{"compound": "orthorhombic strontium magnesium oxide SrMg3O4", "space_group": "Cmmm", "method": "vdW-DF-cx", "computed smallest direct gap [eV]": 3.172}
{"compound": "orthorhombic ordered Mg0.5Cd0.5Se", "space_group": "Pmn21", "method": "r²SCAN", "computed smallest direct gap [eV]": 1.540}
{"compound": "CdZn3Se4", "space_group": "R3m", "system": "-2.4% biaxial strain in the (11-20) plane", "method": "r2SCAN-L", "computed smallest direct gap [eV]": 1.162, "expt.": "CdZn3Se4 (alloy, F-43m): band gap = 2.46 eV (film, 15 K, photoluminescence)"}
{"compound": "orthorhombic rubidium gold chloride Rb4AuCl3", "space_group": "Cmmm", "system": "lattice fixed to that of Rb4AuBr3", "method": "r2SCAN0", "computed smallest direct gap [eV]": 4.891}
{"compound": "monoclinic SrInS2Cl", "space_group": "C2/m", "system": "lattice fixed to that of SrBiS2Cl", "method": "GW (G0W0 from r2SCAN)", "computed smallest direct gap [eV]": 2.750}
{"compound": "PSI", "space_group": "P3m1", "method": "GW (G0W0 from r2SCAN)", "computed smallest direct gap [eV]": 1.731}
{"compound": "orthorhombic barium lead lutetium oxide BaPbLu4O8", "space_group": "Amm2", "method": "DD-PBE0+SOC", "computed smallest direct gap [eV]": 4.478}
{"compound": "HgTlAs3O6", "space_group": "R3", "method": "HSE06", "computed smallest direct gap [eV]": 3.241}
{"compound": "alpha-WSnO4", "system": "(001) in-plane biaxial strain of +1.5%", "method": "DD-r2SCANH", "computed smallest direct gap [eV]": 2.868, "expt.": "unstrained WSnO4 (β, cubic, P213): band gap = 2.6 eV"}
{"compound": "rhombohedral Ga2AlB2N5", "space_group": "R3m", "method": "HISS", "computed smallest direct gap [eV]": 5.400, "hole mass (harmonic mean over directions) [m_e]": 0.740}
{"compound": "tetragonal gallium monoarsenide", "space_group": "P42/mnm", "system": "(001) in-plane biaxial strain of +3.6%", "method": "r2SCAN0", "computed smallest direct gap [eV]": 1.643, "expt.": "unstrained GaAs (zincblende, F-43m): band gap = 1.42 eV (297 K, earlier measurement quoted from literature)"}
{"compound": "tetragonal ordered In0.5Ga0.125Al0.375Sb", "space_group": "P-4m2", "method": "SCAN", "computed smallest direct gap [eV]": 0.332}
{"compound": "BSi2P", "space_group": "I-42d", "system": "+1.2% uniaxial strain along [100]", "method": "r2SCAN50", "computed smallest direct gap [eV]": 2.883}
{"compound": "Al5As2Sb3", "space_group": "I-4m2", "system": "+2% biaxial strain in the (001) plane, other dimensions held", "method": "HSE06", "computed smallest direct gap [eV]": 1.377}
{"compound": "tetragonal Ba3MgN2O", "space_group": "P4/mmm", "method": "GW (G0W0 from HSE06)", "computed smallest direct gap [eV]": 1.099}
{"compound": "monoclinic BaSrAg2S2Se", "space_group": "Cm", "system": "at 2 gigapascals", "method": "PBEsol", "computed smallest direct gap [eV]": 1.063}